Calculated properties

Calculations on cubic LaFe4P12 [Im-3, #204] (under biaxial strain of +1.5% in the (001) plane) with DFT (PBEsol) yield a density of 5.134 g/cm³, a mean distance to the nearest neighbour of 2.277 Å, a shortest distance from La to its first shell of neighbours of 2.962 Å, a longest distance from La to its first shell of neighbours of 3.378 Å and a strain normal to the (001) plane of -0.674 %. In experiments on unstrained LaFe4P12 (Im-3), the density is 5.08 g/cm³ (X-ray density, X-ray diffraction). Calculations on monoclinic ordered Hf0.5Ti0.5O2 [P21, #4] (under uniaxial strain of +1% in the [100] direction, other dimensions fixed) with DFT (PBE) yield an energy relative to the unstrained cell of 0.881 meV/atom and a uniaxial stress, positive in tension of 3.049 GPa. With PBEsol0, we obtain for ilmenite-type MgGeO3 [R-3] a theoretical smallest direct gap of 6.586 eV. When MgGeO3 (Pbca) is measured, the optical gap is 5.68 eV (polycrystal, 295 K, diffuse reflectance). Calculations on a sheet of NiFePBr (uniaxially strained in-plane by +1.6%, normal to a shortest lattice vector, remaining dimensions unchanged) with DFT (PBEsol) (remark: without LO-TO splitting) yield a highest zone-center phonon frequency of 429 cm⁻¹. With HSE06@PBE, we obtain for monoclinic SnSi3CGe3 [Cm, #8] (under biaxial strain of -1.5% in the (001) plane) a theoretical band gap of 0.59 eV. With r2SCAN meta-GGA, we obtain for FeCoPt2 [Cmmm] (+4.5% shear strain between [001] and [010]) a mean distance to the nearest neighbour of 2.621 Å, a shortest distance from Fe to its first shell of neighbours of 2.627 Å and a longest distance from Fe to its first shell of neighbours of 2.743 Å. Calculations on perovskite caesium cadmium fluoride (-2% [110] uniaxial strain) with PBE0@PBE yield a theoretical smallest direct gap of 7.456 eV. With r2SCAN meta-GGA, we obtain for W3MoS7Se [P3m1] (-1.5% uniaxial strain along [1-100]) a hole mass (harmonic mean over directions) of 0.835 m_e. Calculations on trigonal TiTaNbC3 [P-3m1, #164] (P-3m1 site ordering, fraction of unlike pairs = 0%) with DFT (PBEsol) (remark: doubtful: it includes the strain energy of another functional's geometry) yield a formation energy of -0.77 eV per atom. With r2SCAN meta-GGA, we obtain for orthorhombic TaNb2P3 [Immm, #71] a formation energy of -0.63 eV per atom. With r2SCAN meta-GGA, we obtain for vacancy-ordered double perovskite rubidium hexaiodopalladate(IV) a volume of 40.4 Å³ per atom. Experimentally, it has a volume of 38.87 Å³/atom (diffraction). Calculations on tetragonal Cs2Ag2TiSe4 [P42/mcm, #132] (in the Cs2Ag2TiS4 lattice) with DFT (PBEsol) yield a static dielectric constant of 8.3.